DFT results

According to DFT-PBEsol, a P_Si center (next to 4 Ge) in monoclinic Ge₂Si₃ (space group No. 12) (substitution level 1/18) has a lattice constant a of 6.791 Å, a lattice constant b of 3.897 Å, a lattice constant c of 16.00 Å, a mean distance from the doped site to its 4 nearest neighbours of 2.397 Å and a change in volume per atom of -0.215 %. At the DFT-PBE level, a neutral v_N center in hexagonal NbTa₅N₆ (space group No. 174) (simulation box of 36 atoms) shows a density of states within about 0.4 eV of the Fermi level of 0.190 states/eV per atom. According to HSE06@PBE, a nanosheet of monoclinic SnGeBi₄Te₈ (space group No. 12) (1 monolayer) has an electron affinity of 4.08 eV. At the PBE+D3 level, Ge substituting for Al in RbKAl2F8 (space group Cmmm) (1 in 4) shows a net spin moment of the cell of 1 μB and a largest spin moment on one atom of 0.379 μB. According to DFT-PBEsol, YSc2N3 (space group Immm) has an energy of formation of -1.94 eV/atom. At the DFT-r2SCAN level, the (10-10) surface of MgIn5 (space group P-62m) (20.2 Å film) shows a work function of 4.01 eV. According to PET-OMat-S+D3(BJ) (machine-learned potential), Ga5Sb4As (space group I-4) has a shear modulus (Hill average) of 31.04 GPa, a Young's modulus (Hill average) of 77.95 GPa, an elastic constant C11 of 87.85 GPa, an elastic constant C12 of 32.01 GPa, an elastic constant C13 of 39.45 GPa and an elastic constant C33 of 81.44 GPa. According to DFT-PBEsol, rhombohedral Al₄GaP₄As (space group No. 160) has an energy of formation of -0.51 eV/atom. According to LAK, a neutral v_Si center (site 3 of 5) in monoclinic Si₅C₃ (space group No. 6) (simulation box of 32 atoms) has a density of states within about 0.4 eV of the Fermi level of 0.063 states/eV per atom. According to PBEsol+D3(BJ), trigonal Ga₃PSb₂ (space group No. 156) has a calculated gap between filled and empty levels of 0.000 eV. At the DFT-r2SCAN level, a neutral Mo_Te center (next to 3 Re) in rhombohedral Re₃MoS₄Te₄ (space group No. 160) (simulation box of 48 atoms) shows a density of states within about 0.4 eV of the Fermi level of 0.262 states/eV per atom. At the DFT-PBEsol level, a Sb_Si center in thortveitite-type In₂Si₂O₇ (substitution level 1/6) shows a net spin moment of the cell of 0.926 μB and a largest spin moment on one atom of 0.168 μB. At the vdW-DF2 level, the rutile VO₂(001) surface (7.1 Å thick layer) (remark: doubtful: it includes the strain energy of another functional's geometry) shows a surface energy of 1.43 J/m2. At the DFT-PBEsol level, a neutral C interstitial in AuCrS2 (space group R-3m) (32-atom cell) shows a largest shift of a host atom of 1.010 Å. At the SevenNet-0 (machine-learned potential) level, CuTiCrS4 (space group Imma) shows an energy of formation of -0.93 eV/atom. At the HSE06@PBE level, the (110) surface plane of cubic diamond (C) (d_slab = 20.1 Å, hydrogen termination) shows an electron affinity of 0.83 eV. At the DFT-PBEsol level, marcasite-type RuP₂ shows a volume of 14.3 Å³/atom. When RuP2 (Pnnm) is measured, the volume is 14.42 Å³/atom (diffraction). At the DFT-r2SCAN level, the orthorhombic MoTa₂CN₂(010) surface (space group No. 38) (9.1 Å thick layer) shows a mean distance to the nearest neighbour of 2.031 Å, a distance between the film's outermost nuclei of 8.090 Å and a shortest distance between two atoms of 1.992 Å. At the DFT-PBEsol level, the trigonal GaIn₂N₃(112̄0) surface (space group No. 156) (6.8 Å thick layer) shows an electron affinity of 4.62 eV. At the DFT-PBEsol level, the trigonal Al₂InScN₄(112̄0) surface (space group No. 156) (5.0 Å thick layer) shows an electron affinity of 3.57 eV. At the DFT (LDA) level, the NaCl-type HfC(110) surface (4.8 Å thick layer) shows a density of states within about 0.2 eV of the Fermi level of 0.491 states/eV per atom. According to DFT-PBEsol, orthorhombic TiGeSi (space group No. 43) has an energy of formation of -0.58 eV/atom. According to DFT-PBE, the tetragonal Sn₂Co(101) surface (space group No. 140) (8.2 Å thick layer) has a density of states within about 0.2 eV of the Fermi level of 0.698 states/eV per atom. According to DFT-PBEsol, tetragonal AuAgMg₂ (space group No. 123) has a volume of 17.4 Å³/atom.